First-principles data

[MACE-MPA-0 (machine-learned potential)] Co3Ir2Ru (P3m1, #156): E_f = 0.1 eV/atom
[WC] HfSi (Cmmm): mean density of states in a window of roughly ±0.2 eV centred on E_F = 0.472 states/eV per atom, mean carrier speed at the Fermi energy = 4.970 10⁵ m/s
[r2SCAN] Mo2Re2S3Te5 (Pm, #6) (remark: doubtful: it includes the strain energy of another functional's geometry): E_f = -0.3 eV/atom
[r2SCAN] AlLaO6ScY (R3, #146) (remark: doubtful): hole effective mass (harmonic mean over directions) = 1.067 mₑ
[LDA] BiMnTe3 (C2/m, #12), +4.5% shear strain between [001] and [010]: largest single-site spin moment (m_max) = 3.417 μB
[PBE+D3(BJ)] HfTe6TiZr (P3m1, #156), +0.75% biaxial strain in the (0001) plane: mean density of states in a window of roughly ±0.2 eV centred on E_F = 0.379 states/eV per atom, energy relative to the unstrained structure = 0.813 meV/atom, half-trace of the in-plane stress tensor (compression negative) = 0.640 GPa
[PBEsol] B2 HgMn: mean atomic volume = 17 Å³/atom [experiment: volume = 18.21 Å³/atom (diffraction)]
[PBEsol] anti-Ruddlesden-Popper OSb2Sr4: calculated bandgap = 0.9 eV
[MEAM (force field)] Co2Mn3Ni7 (P2/m, #10), +1.6% biaxial strain in the (001) plane: energy relative to the unstrained structure = 5.372 meV/atom, half-trace of the in-plane stress tensor (compression negative) = 4.693 GPa
[PBEsol] GaAlO3 (R3c), +1.2% biaxial strain in the (0001) plane: strain component in the direction normal to (0001) = -0.741 %
[PBEsol] HfN (Fm-3m, #225), on the lattice of NbN: mean nearest-neighbor separation = 2.189 Å, average Hf-site bond length (6 nearest neighbors) = 2.189 Å
[PBE] cubic O3SnSr, +2% uniaxial strain along [001]: mean atomic volume = 14 Å³/atom [experiment: unstrained O3SnSr (Pnma): volume = 13.07 Å³/atom (diffraction)]